Computed values

When monoclinic PbFeF5 in C2/c is calculated with r2SCAN+U, the largest local moment is 4.04 Bohr magnetons, the magnetization is 0.00 T and the E(lowest non-FM order) − E(FM) is -42 meV per magnetic atom. When tetragonal CrB in I41/amd is calculated with r2SCAN meta-GGA, the largest local moment is 1.79 Bohr magnetons, the magnetization is 0.00 T, the absolute spin polarisation at the Fermi level is 0.0 % and the E(lowest non-FM order) − E(FM) is -2 meV per magnetic atom. We ran r2SCAN meta-GGA on tetragonal PrFe2P2 in I4/mmm (remark: 4f moments left out) and found that its largest local moment is 2.30 Bohr magnetons, its magnetization is 0.00 T, its absolute spin polarisation at the Fermi level is 0.0 % and its E(lowest non-FM order) − E(FM) is -131.3 meV per magnetic atom. When hexagonal Li11N4 in P-6m2 is calculated with r2SCAN meta-GGA, the largest local moment is 0.35 Bohr magnetons, the magnetization is 0.07 T, the absolute spin polarisation at the Fermi level is 100 % and the E(lowest non-FM order) − E(FM) is 6 meV per magnetic atom. When SrLa2Cu2O6 in I4/mmm is calculated with r2SCAN meta-GGA, the largest local moment is 0.49 Bohr magnetons, the magnetization is 0.00 T and the E(lowest non-FM order) − E(FM) is -72 meV per magnetic atom. We ran DFT (PBE) on tetragonal Cs4CoO4 in I-42m and found that its largest local moment is 2.75 Bohr magnetons, its magnetization is 0.00 T and its E(lowest non-FM order) − E(FM) is -6.2 meV per magnetic atom. When monoclinic La3DyFe4O12 in Pm is calculated with r2SCAN+U (remark: 4f moments left out), the largest local moment is 3.93 Bohr magnetons, the magnetization is 0.00 T and the E(lowest non-FM order) − E(FM) is -228 meV per magnetic atom. We ran HSE06 hybrid DFT on layered Li2MnO3 in C2/m and found that its largest local moment is 2.59 Bohr magnetons, its magnetization is 0.00 T and its E(lowest non-FM order) − E(FM) is -2 meV per magnetic atom. Experimentally, it has an ordered moment of 2.29 μB (for Mn, roughly, at 10 K, by neutron diffraction, on a single crystal). We ran r2SCAN+U on orthorhombic MnNpF7 in Imma and found that its largest local moment is 3.89 Bohr magnetons, its magnetization is 0.48 T, its absolute spin polarisation at the Fermi level is 100 % and its E(lowest non-FM order) − E(FM) is 9 meV per magnetic atom. We ran r2SCAN+rVV10 on rhombohedral Na3GdBr6 in R-3 (remark: the magnetic order is undecided) and found that its largest local moment is 6.97 Bohr magnetons, its magnetization is 0.27 T and its E(lowest non-FM order) − E(FM) is 0.0 meV per magnetic atom. We ran r2SCAN+U on cubic Cs2NaPbF6 in Fm-3m and found that its largest local moment is 0.17 Bohr magnetons, its magnetization is 0.00 T and its E(lowest non-FM order) − E(FM) is -2 meV per magnetic atom. When monoclinic KMn2O4 in P21/m is calculated with DFT (PBE), the largest local moment is 2.12 Bohr magnetons, the magnetization is 0.64 T, the absolute spin polarisation at the Fermi level is 100 % and the E(lowest non-FM order) − E(FM) is 4 meV per magnetic atom. When inverse Heusler Fe2CuAl is calculated with r2SCAN meta-GGA, the largest local moment is 2.81 Bohr magnetons, the magnetization is 1.20 T, the absolute spin polarisation at the Fermi level is 31 % and the E(lowest non-FM order) − E(FM) is 51 meV per magnetic atom. Experimentally, it has a saturation moment per atom of 0.825 μB (polycrystal, 5 K, SQUID magnetometry at 5 T). When orthorhombic MoPO4 in Cmcm is calculated with r2SCAN meta-GGA, the largest local moment is 1.64 Bohr magnetons, the magnetization is 0.00 T and the E(lowest non-FM order) − E(FM) is -85 meV per magnetic atom. When orthorhombic CoF3 in Immm is calculated with r2SCAN+U, the largest local moment is 3.13 Bohr magnetons, the magnetization is 0.00 T and the E(lowest non-FM order) − E(FM) is -160.2 meV per magnetic atom. When CoF3 (rhombohedral VF3 type, R-3c) is measured, the ordered moment is 4.4 μB (for Co, neutron diffraction). When cubic LiFeCoGe in F-43m is calculated with r2SCAN meta-GGA, the largest local moment is 2.99 Bohr magnetons, the magnetization is 1.00 T, the absolute spin polarisation at the Fermi level is 100 % and the E(lowest non-FM order) − E(FM) is 130 meV per magnetic atom. When hexagonal TiFeSi in P-62m is calculated with r2SCAN meta-GGA, the largest local moment is 2.00 Bohr magnetons, the magnetization is 0.00 T and the absolute spin polarisation at the Fermi level is 0.0 %. We ran r2SCAN+U+rVV10 on rhombohedral MoCl3 in R32 and found that its largest local moment is 2.14 Bohr magnetons, its magnetization is 0.00 T and its E(lowest non-FM order) − E(FM) is -43 meV per magnetic atom. We ran r2SCAN+rVV10 on Mn2CrO6 in P42/mnm and found that its largest local moment is 2.39 Bohr magnetons, its magnetization is 0.00 T and its E(lowest non-FM order) − E(FM) is -37 meV per magnetic atom. We ran r2SCAN meta-GGA on orthorhombic YMgSi in Pnma and found that its largest local moment is 0.17 Bohr magnetons, its magnetization is 0.09 T, its absolute spin polarisation at the Fermi level is 15 % and its E(lowest non-FM order) − E(FM) is 4 meV per magnetic atom. When tetragonal MnFe2S4 in I-4 is calculated with r2SCAN meta-GGA, the largest local moment is 4.12 Bohr magnetons and the magnetization is 0.39 T. We ran r2SCAN meta-GGA on rhombohedral MgCm2TiO6 in R-3 and found that its largest local moment is 6.37 Bohr magnetons, its magnetization is 0.00 T and its E(lowest non-FM order) − E(FM) is -13 meV per magnetic atom. When rhombohedral NpO3 in R-3m is calculated with r2SCAN meta-GGA, the largest local moment is 2.07 Bohr magnetons and the magnetization is 0.00 T. When Sr7Ni2O12 in R32 is calculated with r2SCAN+U, the largest local moment is 0.31 Bohr magnetons, the magnetization is 0.08 T, the absolute spin polarisation at the Fermi level is 100 % and the E(lowest non-FM order) − E(FM) is 18 meV per magnetic atom. When orthorhombic MnNi in Pnma is calculated with r2SCAN meta-GGA, the largest local moment is 3.58 Bohr magnetons, the magnetization is 0.00 T, the absolute spin polarisation at the Fermi level is 0.0 % and the E(lowest non-FM order) − E(FM) is -174.4 meV per magnetic atom. We ran r2SCAN meta-GGA on tetragonal KMnS2 in I-4m2 and found that its largest local moment is 3.71 Bohr magnetons, its magnetization is 0.50 T, its absolute spin polarisation at the Fermi level is 100 % and its E(lowest non-FM order) − E(FM) is 29.8 meV per magnetic atom. When orthorhombic TiCl3 in Pnma is calculated with DFT (PBE), the largest local moment is 0.82 Bohr magnetons, the magnetization is 0.11 T, the absolute spin polarisation at the Fermi level is 100 % and the E(lowest non-FM order) − E(FM) is 0.0 meV per magnetic atom. We ran r2SCAN meta-GGA on orthorhombic K3CuO4 in Immm (remark: the magnetic order is undecided) and found that its largest local moment is 0.44 Bohr magnetons, its magnetization is 0.17 T and its E(lowest non-FM order) − E(FM) is 1 meV per magnetic atom. We ran r2SCAN meta-GGA on orthorhombic Eu2ZnSb2 in Pmmn and found that its largest local moment is 6.87 Bohr magnetons, its magnetization is 1.09 T, its absolute spin polarisation at the Fermi level is 95 % and its E(lowest non-FM order) − E(FM) is 9 meV per magnetic atom. We ran r2SCAN+U+rVV10 on monoclinic K2AgFeCl6 in P21/c and found that its largest local moment is 4.02 Bohr magnetons, its magnetization is 0.00 T and its E(lowest non-FM order) − E(FM) is -29 meV per magnetic atom. We ran r2SCAN meta-GGA on LaThAl2 in P21/m and found that its largest local moment is 0.21 Bohr magnetons, its magnetization is 0.12 T, its absolute spin polarisation at the Fermi level is 30 % and its E(lowest non-FM order) − E(FM) is 26.5 meV per magnetic atom. We ran r2SCAN meta-GGA on tetragonal Mn2BeAl in P4/mmm and found that its largest local moment is 2.87 Bohr magnetons, its magnetization is 1.40 T, its absolute spin polarisation at the Fermi level is 49 % and its E(lowest non-FM order) − E(FM) is 25 meV per magnetic atom.